Computed values

With PET-MAD-S 1.6 (machine-learned potential), we obtain for Ba$_{3}$S$_{2}$Se (P$\bar{3}$m1) an E$_{f}$ of -2.46 eV atom⁻¹.

With r²SCAN+SOC, we obtain for SrMg$_{2}$PtPb (Fmm2) an average DOS within approximately ±0.4 eV of the Fermi level of 0.516 states/eV per atom.

Calculations on Heusler ScPd2Sn (Fm-3m) (+3% uniaxial strain along [001], other dimensions held) with PBEsol yield a ρλ figure of merit for basal-plane transport of 14.28 10⁻¹⁶ Ω m², a ρ$_{0}$ × λ (∥ c) of 13.64 10⁻¹⁶ Ω m², a total energy per atom referenced to zero strain of 7.220 meV/atom and a uniaxial stress (tension positive) of 4.359 GPa.

Calculations on GaAlTe2Se (Cmc21) with vdW-DF2 yield an E$_{f}$ of -0.45 eV atom⁻¹.

With HSE06, we obtain for Zr$_{2}$CSb (P6$_{3}$/mmc) a volume of 17.7 Å^3/atom.

With r²SCAN, we obtain for Ti$_{2}$Bi (I4/mmm) a minimum optical phonon frequency ω$_{min}$ at the Γ point (imaginary modes negative) of 72.60 cm⁻¹.

With PBEsol, we obtain for Y$_{2}$Ag$_{2}$Se$_{3}$S (Cm) a hole effective mass m$_{h}$* harmonically averaged over directions of 0.387 m_e, a G$_{VRH}$ of 21.16 GPa, a Hill Young's modulus E$_{H}$ of 55.63 GPa, a highest zone-center phonon frequency of the computed cell of 272.0 cm⁻¹, a mixing enthalpy with respect to C2/m YAgS$_{2}$ and C2/m YAgSe$_{2}$ of 4.160 meV/atom and a Poisson's ratio (Voigt–Reuss–Hill average) of 0.315.

Calculations on MgFe$_{2}$SiP (I4mm) with r²SCAN+rVV10 yield a theoretical E$_{gap}$ of 0.00 eV.

Calculations on PbYAgS2Se (Cmcm) (on the lattice of BaYAgS2Se) with HSE06 (remark: without LO-TO splitting) yield an ω$_{max}$(Γ) of 263 cm⁻¹.

Calculations on TlGa$_{2}$AlAs$_{4}$ (I$\bar{4}$2m) with PBEsol (remark: without LO-TO splitting) yield an ω$_{max}$(Γ) of 365 cm⁻¹.

Calculations on CsKH2I4 (I422) with vdW-DF-cx yield a volume of 37.5 Å^3/atom.

Calculations on NaFe$_{2}$BiO$_{6}$ (R3) with PBEsol yield an E$_{f}$ of -1.33 eV atom⁻¹.

Calculations on ZrSnO$_{4}$ (I$\bar{4}$m2) (+1.6% isotropic strain within the (001) plane) with r²SCAN yield a strain along the (001) plane normal of -1.825 %.

With r²SCAN, we obtain for K$_{2}$CdSnS$_{4}$ (I$\bar{4}$) a volume of 28.8 Å^3/atom.

With MACE-MPA-0 (machine-learned potential), we obtain for NiPtPd$_{8}$Bi$_{2}$ (C2/m) a K$_{0}$ of 145 GPa.

Calculations on Hf$_{2}$Sn (P6$_{3}$/mmc) with r²SCAN+SOC yield an E$_{f}$ of -0.32 eV atom⁻¹.

Calculations on Hf2ScN (P63/mmc) with MS1 yield an E$_{f}$ of -0.87 eV atom⁻¹.

With GW (G0W0 from r²SCAN), we obtain for PbP$_{2}$O$_{6}$ (C2/m) a theoretical lowest direct bandgap of 6.745 eV.

With PBEsol, we obtain for Mg2TaN3 (Cmc21) a volume of 13.1 Å^3/atom.

With r²SCAN, we obtain for rock-salt GaTe (Fm-3m) a volume of 25.2 Å^3/atom. Experimentally, GaTe (C2/m) has a volume of 29.94 Å³/atom (diffraction).

With r²SCAN, we obtain for Ba$_{3}$GeO (Imma) a minimum optical phonon frequency ω$_{min}$ at the Γ point (imaginary modes negative) of 13.11 cm⁻¹.

With MACE-MPA-0 (machine-learned potential), we obtain for Rh$_{2}$CuInB (P4/mmm) a volume of 13.8 Å^3/atom.

With PBEsol, we obtain for CsKNa2Te2 (P4mm) an E$_{f}$ of -0.99 eV atom⁻¹.

Calculations on Au$_{2}$InGaS$_{4}$ (I$\bar{4}$) with HLE17 yield an electron band mass of 0.11 m_e.

With PBEsol, we obtain for BaNiZnF$_{6}$ (P312) a magnetic moment of 0.22 μB/atom.

Calculations on Ni$_{4}$Ag (Immm) with GAM yield a magnetic moment of 0.51 μB/atom.

Calculations on CaFe2Si2 (I4/mmm) (+1% uniaxial strain along [100]) with HSE06 (remark: doubtful) yield a volume of 16.8 Å^3/atom.

With r²SCAN+SOC, we obtain for ZnWN2 (P63mc) a volume of 10.5 Å^3/atom.

With v2-sregTM, we obtain for ε-Fe$_{3}$N a magnetic moment of 1.62 μB/atom. Experimentally, it has a saturation moment per atom of 1.51 μB (average per Fe atom).

Calculations on Ga4PAs2Sb (R3m) with HSE06 yield a volume of 23.7 Å^3/atom.

With PBEsol, we obtain for Rb$_{2}$CsKAg$_{4}$S$_{4}$ (C2/m) a K$_{0}$ of 37 GPa.

With DSH, we obtain for Zn$_{2}$STe (I$\bar{4}$2d) a theoretical E$_{gap}$ of 2.86 eV. In the lab, ZnS0.5Te0.5 (alloy) shows a band gap of 2.36 eV.